Computed values

Task: estimate the optB86b-vdW result for the body-centered cubic Nb(001) surface (6.6 Å film).
Answer: work function φ 3.86 eV
Measurements on the (001) surface of Nb (Im-3m) find a work function of 4.02 eV (bcc, single crystal, (001) face).

Task: estimate the RPBE result for the TaNbSi2(010) surface (space group Amm2, orthorhombic) (6.5 Å film).
Answer: work function φ 3.95 eV

Task: estimate the RPBE result for the (010) surface of NiAgCu4 (space group Cm) (3.7 Å film).
Answer: work function φ 4.30 eV

Q: What does DFT-PBE give for a sheet of Hf3SSe2Te3 (remark: doubtful)?
A: The work function φ is 4.67 eV.

Q: What does vdW-DF-cx give for a sheet of HfSeTe (space group P3m1) (1 layer)?
A: The work function φ is 4.88 eV.

Task: estimate the DFT-PBEsol result for the (010) surface of HfTiSi4 (space group Amm2) (5.4 Å film).
Answer: work function φ 4.56 eV

Task: estimate the DFT-PBEsol result for the Ta2CS(11-20) surface (space group R-3m, rhombohedral) (14.6 Å film).
Answer: work function φ 4.01 eV

Task: estimate the DFT-PBE result for the monoclinic WP2(100) surface (3.7 Å film).
Answer: work function φ 4.69 eV

Task: estimate the RPBE result for the NbTaC2(11-20) surface (space group P-6m2, hexagonal) (9.1 Å film).
Answer: work function φ 3.75 eV

Task: estimate the DFT-PBEsol result for the trigonal Te(0001) surface (9.9 Å film).
Answer: work function φ 4.51 eV
Measurements on Te (P3121) find a work function of 4.95 eV.

Task: estimate the DFT-PBEsol result for the (11-20) surface of TiWCN (space group P3m1) (4.3 Å film).
Answer: work function φ 4.06 eV

Task: estimate the AM05 result for the MnP-type NiSi(001) surface (space group Pnma, orthorhombic) (8.4 Å film).
Answer: work function φ 4.27 eV
Experiment gives NiSi (Pnma) a work function of 4.84 eV.

Task: estimate the optB88-vdW result for a (001) surface slab of AgMg2 (about 10 Å thick, with Li for the outermost Mg).
Answer: work function φ 2.84 eV

Q: What does DFT-PBE give for the Bi2Au(111) surface (space group Fm-3m, cubic) (4.1 Å film)?
A: The work function φ is 4.01 eV.

Task: estimate the DFT-PBEsol result for a (10-10) film of Pd (about 9 Å thick, with Rh for the outermost Pd).
Answer: work function φ 5.43 eV

Q: What does DFT-PBEsol give for the α-Tl(11-20) surface (10.3 Å film)?
A: The work function φ is 3.77 eV.
Experiment gives Tl (P63/mmc) a work function of 3.8 eV (photoelectric).